Simulation summary

Zn2AlO2N [Cmc21] was studied in DFT-HSE06, where its electron mass in HSE06, in the lightest direction equals 0.28 mₑ, its electron mass in HSE06, in the heaviest direction equals 0.33 mₑ, its assured density-of-states mass of the electrons in HSE06 equals 0.30 mₑ and its least vertical distance from the electrons' band to the next, near its edge, in HSE06, up to 5 eV equals 3.25 eV.
Within G₀W₀@r²SCAN (with r²SCAN's spin-orbit coupling added), ordered MgSiAs1.5P0.5 [C2] is found to have a theoretical least direct gap by G0W0 with spin-orbit coupling of 2.09 eV and a theoretical excess of the least direct gap over the band gap by G0W0 with spin-orbit coupling of 0.00 eV.
benitoite-type BaTiSi3O9 was studied in DFT-r2SCAN, where its theoretical band gap equals 3.69 eV.
Within r²SCAN+rVV10, Sc2InS [P63/mmc] is found to have a bulk modulus of 84 GPa.
Pd2Ag2Al [I4/mmm] was studied in DFT-r2SCAN, where its bulk modulus equals 135 GPa.
Within DFT-PBEsol, B2 ScIr [Pm-3m] is found to have a formation energy of -1.01 eV/atom. Experiment gives it a formation enthalpy of -180 kJ/mol (give or take 0.031, by direct synthesis calorimetry).
Within DFT-r2SCAN, a (11-22) slab of CaNiAl9 [P63/mmc] (no spin) is found to have a work function of 4.05 eV.
Within r²SCAN+U, CrSO4·3H2O [Cc] is found to have a theoretical band gap of 2.50 eV.
Within DFT-r2SCAN, a (001) slab of YRhGe2 [Immm] is found to have a surface energy of 1.30 J/m2.
Within DFT-r2SCAN, the (210) surface of CeIrSi [P213] is found to have a work function of 3.68 eV.
A (103) slab of BaRh5P2 [Immm] was studied in DFT-r2SCAN, where its surface energy equals 1.30 J/m2.
A (010) slab of NaScHfO4 [Pmc21] was studied in DFT-r2SCAN, where its surface energy equals 0.82 J/m2.
Ni3PtSi4 [Pm] was studied in DFT-r2SCAN, where its volume equals 12.7 Å³/atom.
A (211) slab of Mo2Si [I4/mcm] was studied in DFT-r2SCAN, where its surface energy equals 2.45 J/m2.
Within HSE06+D3, germanium(IV) selenide (GeSe2) [Fdd2] is found to have a theoretical band gap of 2.49 eV. Measurements on GeSe2 (amorphous) find an optical gap of 2.1 eV (298 K).
Within r²SCAN+rVV10, MnZr3Se8 [R-3m] is found to have a volume of 25.2 Å³/atom.
PbMgF6 [R-3] was studied in DFT-r2SCAN, where its volume equals 13.8 Å³/atom. As measured, PbMgF6 (R-3) has a volume of 13.88 Å³/atom (diffraction).
In8TiSi7O28 [Cm] was studied in r²SCANh, where its formation energy equals -2.54 eV/atom.
The (100) surface of La3Ga5O12 [Ia-3d] was studied in DFT-r2SCAN, where its surface energy equals 1.29 J/m2.
Fe3Al2Si3 [P-1] was studied in r²SCAN, harmonic, where its lowest optical phonon at Γ (negative if imaginary) by r2SCAN equals 129 cm⁻¹, its highest phonon at Γ without the LO shift by r2SCAN equals 601 cm⁻¹, its lowest phonon among the waves that double the cell (negative if imaginary) by r2SCAN equals 104 cm⁻¹, its most imaginary phonon (negative, or 0 if there is none) by r2SCAN equals 0 cm⁻¹, its top of the phonon spectrum by r2SCAN equals 601 cm⁻¹ and its mean phonon frequency by r2SCAN equals 313 cm⁻¹.
Within DFT-r2SCAN, the (21-31) surface of Y3IrO6 [R-3] is found to have a surface energy of 1.31 J/m2.
Within DFT-r2SCAN, Y31NbAg32 [Im-3m] is found to have a density of 6.92 g/cm³, an energy above competing phases of 24 meV/atom, a cohesive energy of 3.82 eV/atom and a states at Fermi level of 0.58 per eV per atom.
Within DFT-r2SCAN, a (010) slab of TiNb5C5 [C2/m] is found to have an adsorption energy of H by r2SCAN of -0.80 eV, an adsorption energy of Cl by r2SCAN of -2.24 eV and an adsorption energy of H less that of Cl by r2SCAN of 1.44 eV.
shandite-type Pd3Tl2S2 was studied in DFT-r2SCAN, where its volume equals 20.2 Å³/atom.
Within DFT-PBEsol, a (131) slab of Nb4GaC2 [Cmcm] is found to have a surface energy of 2.59 J/m2.
A neutral vacant Ni site in MgNiGe2O6 [R3] was studied in r²SCAN+U, where its change of the net moment by a vacancy equals 0.00 μB.
Within a learned potential, harmonic, on a structure that the potential relaxed and DFT didn't, Sr2SiTe2Se2 [P21/m] is found to have a lowest optical phonon at Γ (negative if imaginary) by a learned potential of 25 cm⁻¹, a highest phonon at Γ without the LO shift by a learned potential of 419 cm⁻¹, a lowest phonon among the waves that double the cell (negative if imaginary) by a learned potential of 21 cm⁻¹, a most imaginary phonon (negative, or 0 if there is none) by a learned potential of 0 cm⁻¹, a top of the phonon spectrum by a learned potential of 428 cm⁻¹ and a mean phonon frequency by a learned potential of 144 cm⁻¹.
A (11-20) slab of LaTiGe3 [P63/mmc] was studied in DFT-r2SCAN, where its work function equals 4.20 eV.
La3CrTi3O12 [Pm] was studied in r²SCAN+U, where its density equals 5.71 g/cm³ and its energy above competing phases equals 38 meV/atom.
Within RPBE, Y3Ge4 [Cmcm] is found to have an adsorption energy of H by RPBE of -0.05 eV.
Within r²SCAN+rVV10, Te2SeO7 [Pmn21] is found to have a density of 4.92 g/cm³, an energy above competing phases of 37 meV/atom and a cohesive energy of 3.70 eV/atom. When it is measured, the density is 4.82 g/cm³ (directly measured density, not X-ray).
Ga4SnSb2Te [I-42m] was studied in HSE06 with spin-orbit coupling, where its theoretical band gap equals 0.57 eV.